Calculated properties

r2SCAN+SOC predicts that HfAuCuAl in F-43m has a volume of 16.3 Å3/atom.
DFT-PBEsol gives GaIr₂Sc in Fm-3m a volume of 14.8 Å3/atom.
Measurements on MoIr (Pmma) find a volume of 14.64 Å³/atom (diffraction). DFT-HSE06 gives MoIr in P4/mmm a volume of 14.5 Å3/atom.
rev-vdW-DF2 predicts that SeTe₂ in R3m has a volume of 30.6 Å3/atom.
MS0 predicts that AlCuGaNi in P4mm has a volume of 12.3 Å3/atom.
HSE12 gives B₂La₂NiPdRh₄ in I4/mmm a volume of 15.1 Å3/atom.
In experiments on Ga2O3 (C2/m), the volume is 10.44 Å³/atom (273 K, diffraction). DFT-PBEsol gives alpha-Ga₂O₃ in R-3c a volume of 9.7 Å3/atom.
vdW-DF2 predicts that Cs4ClBr3 in Pm-3m has a volume of 49.1 Å3/atom.
TM predicts that ordered Mg₀.₅Zn₀.₅Te in P-4m2 (+2.4% [001] uniaxial strain) has a volume of 30.6 Å3/atom.
In experiments on NNaO2 (Imm2), the volume is 13.83 Å³/atom (diffraction). DFT-HSE06 gives ferroelectric NNaO₂ a volume of 13.5 Å3/atom.
HISS gives TiRh2Si in Fmmm a volume of 13.3 Å3/atom.
DFT (LDA) predicts that CaO₈Tc₂ in P-3m1 has a volume of 14.4 Å3/atom.
DFT (LDA) gives CsMgAgSe2 in Cmme a volume of 27.6 Å3/atom.
DFT-r2SCAN predicts that BiBr₆CsLi₂ in R-3 (ε_biax = -1% in the (10-10) plane) has a volume of 36.8 Å3/atom.
DFT-PBEsol predicts that Mg₃OsSc₂ in P4/mmm has a volume of 20.7 Å3/atom.
DFT-PBEsol predicts that As₄LaPd₄Sr in Cmmm has a volume of 19.2 Å3/atom.
PET-OMAD-S (machine-learned potential) gives AsB₂P in I-42d a volume of 12.5 Å3/atom.
DFT (LDA) predicts that CdHgMgS₃ in Cm has a volume of 23.8 Å3/atom.
r2SCAN+SOC gives AsTa in I4₁md (+1% [001] uniaxial strain) a volume of 17.4 Å3/atom.
DFT-r2SCAN gives ZrTaRu in I4mm a volume of 17.7 Å3/atom.
PET-MAD-S 1.6 (machine-learned potential) predicts that AgHf₂W in P4/mmm has a volume of 19.0 Å3/atom.
BEEF-vdW gives W4AlC2As in P-6m2 a volume of 13.6 Å3/atom.
DFT-PBEsol predicts that Au₂NiO₂Se₂Sr₂ in I4/mmm has a volume of 17.2 Å3/atom.
r2SCAN+SOC predicts that Ba₂Cu₆Ga₃Sr in C2/m has a volume of 21.9 Å3/atom.